First-principles data

Task: estimate the HISS result for the (11-20) surface of NaGaSi (space group P63/mmc) (4.1 Å film).
Answer: VBM depth below vacuum 3.62 eV

Q: What does r²SCAN+D3(BJ) give for a 2D slab of zirconium diselenide (ZrSe2) (space group P-6m2, No. 187) (1-layer slab)?
A: The VBM depth below vacuum is 6.64 eV.
In experiments on ZrSe2 (P-3m1), the ionisation energy is 6.12 eV (single crystal, (001) face, photoemission).

Q: What does DFT-r2SCAN give for Ga substituting for In in a sheet of InSiTe3 (substitution level 1/6)?
A: The VBM depth below vacuum is 5.50 eV.

Task: estimate the DFT-PBEsol result for a Ca3Ga2Ge4(010) slab (space group C2/m, No. 12) (4.1 Å slab).
Answer: VBM depth below vacuum 3.81 eV

Task: estimate the MS1 result for a 2D slab of In8S3Se3Te2 (space group Cm, No. 8) (1-layer slab) (remark: doubtful).
Answer: VBM depth below vacuum 5.55 eV

Task: estimate the TASK result for the (100) surface of GaAl4PAs4 (space group Imm2) (8.0 Å film).
Answer: VBM depth below vacuum 5.75 eV

Q: What does DFT-HSE06 give for a Ru3Sb2Ti2(11-20) slab (space group R3m, No. 160) (10.9 Å slab)?
A: The VBM depth below vacuum is 4.17 eV.

Q: What does DFT (LDA) give for a 2D slab of Se6Sn2Te (space group C2/m, No. 12) (2-layer slab)?
A: The VBM depth below vacuum is 5.74 eV.

Task: estimate the DFT-PBEsol result for a sheet of MgZnSn6O8 (remark: doubtful).
Answer: VBM depth below vacuum 3.45 eV

Task: estimate the DFT-r2SCAN result for an As2GaIn(110) slab (space group I-42d, No. 122) (10.4 Å slab).
Answer: VBM depth below vacuum 5.13 eV

Q: What does r²SCAN+rVV10 give for an AsGa2N(11-20) slab (space group R3m, No. 160) (7.2 Å slab)?
A: The VBM depth below vacuum is 5.18 eV.

Q: What does DFT-PBEsol give for a Hg2O3Zn(100) slab (space group Cmc21, No. 36) (10.5 Å slab)?
A: The VBM depth below vacuum is 5.25 eV.

Q: What does DFT (LDA) give for the (110) face of PZO (PbZrO3) (space group P21/c, No. 14) (8.7 Å slab)?
A: The VBM depth below vacuum is 5.29 eV.

Q: What does DFT-r2SCAN give for a Cs3F6Ir(010) slab (space group C2/m, No. 12) (12.8 Å slab)?
A: The VBM depth below vacuum is 3.80 eV.

Task: estimate the LAK result for an As2BaLi4(11-20) slab (space group R-3m, No. 166) (11.1 Å slab).
Answer: VBM depth below vacuum 3.78 eV

Task: estimate the HSE12s result for a RaS2(010) slab (space group C2/c, No. 15) (9.6 Å slab).
Answer: VBM depth below vacuum 4.89 eV